Computed values

Q: What does PBE0@PBE give for Zn$_3$CdMg$_2$Se$_6$ in P3m1 (+1% (11-20) biaxial strain)?
A: The calculated band gap is 2.69 eV.

Task: estimate the r²SCAN result for niobium carbide (NbC) in P6$_3$mc (at 10 gigapascals).
Answer: calculated band gap 0.00 eV
In experiments on NbC (Fm-3m) at ambient pressure, the band gap is 0 eV (a metal, no gap).

Task: estimate the GGA-PBEsol result for IrCuPt in F-43m.
Answer: calculated band gap 0.00 eV

Task: estimate the WC result for Al$_2$Sc$_3$YN$_6$ in Cm.
Answer: calculated band gap 0.56 eV

Q: What does GGA-PBEsol give for NiCo$_3$Ge$_4$ in R3?
A: The calculated band gap is 0.00 eV.

Q: What does HSE give for Al$_2$InScN$_4$ in I-4 (+2.4% uniaxial deformation along [001], cell otherwise fixed)?
A: The calculated band gap is 3.61 eV.

Q: What does GGA-PBEsol give for Zn$_3$MgO$_4$ in P3m1 (+1.5% strain applied along the [0001] axis)?
A: The calculated band gap is 1.07 eV.
Experiment gives Zn3MgO4 (alloy, P63mc) a band gap of 3.83 eV (film, optical absorption).

Task: estimate the HSEsol result for TiNa$_4$P$_2$O$_9$ in Cmme (+2% uniaxial deformation along [001], cell otherwise fixed).
Answer: calculated band gap 4.50 eV

Q: What does GGA-PBE give for Sc$_2$Ge$_2$Te$_5$ in P-3m1 (+4.5% (0001) biaxial strain, out-of-plane dimension fixed)?
A: The calculated band gap is 0.78 eV.

Task: estimate the r²SCAN result for a sheet of AuP.
Answer: calculated band gap 0.00 eV

Q: What does HSE06@PBE give for Mo$_3$WTe$_8$ in Pmm2 (under +3% shear between [010] and [001])?
A: The calculated band gap is 1.12 eV.

Q: What does LDA (VWN) give for InAlAsSb in Pmm2 (+1.2% biaxial strain in the (001) plane)?
A: The calculated band gap is 0.00 eV.